First-principles data

Within SCAN, Na<sub>2</sub>HgBr<sub>2</sub>Cl<sub>2</sub> (Cmmm) is found to have a theoretical band-gap energy of 2.11 eV.

Within vdW-DF-C09, NaCuZnSnSe<sub>4</sub> (I-4) is found to have a theoretical band-gap energy of 0.18 eV.

Within HSE06 hybrid DFT, CdSc<sub>2</sub>Se<sub>4</sub> (P-42m) (in the CdGa<sub>2</sub>Se<sub>4</sub> lattice) is found to have a theoretical minimum direct band gap of 2.733 eV.

Within DFT (PBEsol), Ga<sub>4</sub>N<sub>3</sub>As (P3m1) (uniaxial strain ε = +1.5% along [1-100]) is found to have a DOS within ~0.2 eV of E<sub>F</sub> of 0.129 states/eV per atom, an E<sub>strain</sub> of 1.297 meV atom⁻¹ and a σ<sub>uniaxial</sub> (tensile > 0) of 2.219 GPa.

Within r²SCAN+rVV10, V<sub>4</sub>Ni (C2/m) (-1.5% (001) biaxial strain) is found to have a DOS within ~0.2 eV of E<sub>F</sub> of 1.135 states/eV per atom, an E<sub>strain</sub> of 5.207 meV atom⁻¹ and a mean in-plane normal stress in the tension-positive convention of -4.114 GPa.

Within DFT (PBEsol), NbWB<sub>2</sub> (Amm2) is found to have a volume per atom of 10.7 A^3/atom.

Nb2MoCN2 (Amm2) was studied in TM, where its DOS within ~0.4 eV of E<sub>F</sub> equals 0.208 states/eV per atom.

Sr2PtSe (R-3m) (on the lattice of Ba2PtSe) was studied in TASK, where its theoretical minimum direct band gap equals 2.117 eV.

Within DFT (PBEsol), MgCdZn<sub>3</sub>O<sub>5</sub> (Imm2) is found to have a B<sub>0</sub> of 131 GPa.

BaSrAgGe (R3m) was studied in r2SCAN meta-GGA, where its formation enthalpy equals -0.43 eV per atom.

Within mBJ, InGaAl3N5 (R3m) (-1.5% biaxial strain in the (0001) plane) is found to have a theoretical band-gap energy of 2.01 eV.

Zn<sub>2</sub>Cd<sub>2</sub>SeTe<sub>3</sub> (Amm2) was studied in HISS+SOC, where its volume per atom equals 30.0 A^3/atom.

Al<sub>3</sub>PAsSb (P3m1) (+0.8% (11-20) biaxial strain) was studied in DFT (PBEsol) (remark: without LO-TO splitting), where its top zone-centre optical mode equals 418 cm-1.

Within r2SCAN meta-GGA, Pb<sub>2</sub>SiC<sub>3</sub> (P3m1) is found to have a DOS within ~0.4 eV of E<sub>F</sub> of 0.110 states/eV per atom and a highest Γ-point phonon frequency of the simulation cell of 866.4 cm-1.

Au<sub>4</sub>BC (P4/mmm) was studied in r2SCAN meta-GGA (remark: without LO-TO splitting), where its top zone-centre optical mode equals 195 cm-1.

Within BEEF-vdW, Al4HfZrN4 (P2/m) is found to have a volume per atom of 11.7 A^3/atom.

CaZnGeS<sub>4</sub> (I-4) was studied in DFT (PBEsol), where its elastic modulus C<sub>13</sub> equals 30.37 GPa, its elastic modulus C<sub>33</sub> equals 44.37 GPa, its elastic modulus C<sub>44</sub> equals 24.69 GPa, its Poisson's ratio (Hill) equals 0.271, its longitudinal acoustic velocity (polycrystalline average) equals 4.463 km s⁻¹ and its isotropic aggregate V<sub>S</sub> equals 2.500 km s⁻¹.

Within DD-r²SCANH, Cs<sub>2</sub>CdH<sub>4</sub> (I4/mmm) is found to have a theoretical band-gap energy of 3.56 eV.

In the lab, NiSi (Pnma) shows a highest zone-centre phonon of 398 cm⁻¹ (film, Raman scattering at room temperature). NiSi (Pmmn) (shear strain of +4.5% between the [010] and [100] directions) was studied in HSE06 hybrid DFT (remark: without LO-TO splitting), where its top zone-centre optical mode equals 421 cm-1.

Within HISS, In5N3As2 (R3m) is found to have a theoretical band-gap energy of 0.00 eV.

MnAg<sub>8</sub> (I4/mmm) was studied in r2SCAN meta-GGA (remark: not the ground state), where its density equals 9.869 g/cc, its mean nearest-neighbour distance equals 2.871 angstrom, its a equals 8.670 angstrom, its lattice constant c equals 4.109 angstrom and its mean Mn-site bond distance (CN = 12) equals 2.882 angstrom.

CdPb<sub>3</sub>Se<sub>2</sub>STe (Cm) was studied in r2SCAN meta-GGA, where its density equals 6.846 g/cc, its mean nearest-neighbour distance equals 2.703 angstrom, its a equals 8.177 angstrom, its lattice parameter b equals 10.21 angstrom, its lattice constant c equals 6.449 angstrom and its lattice angle β of the conventional cell equals 108.7 degrees.

Within DFT-LDA, BSe (P-3m1) is found to have a theoretical minimum direct band gap of 2.943 eV.

Experimentally, unstrained BeTe (zinc blende, F-43m) has a smallest direct gap of 4.1 eV (300 K, optical reflection). BeTe (F-43m) (+3.38% shear strain between [110] and [001]) was studied in r²SCAN0, where its theoretical minimum direct band gap equals 5.002 eV.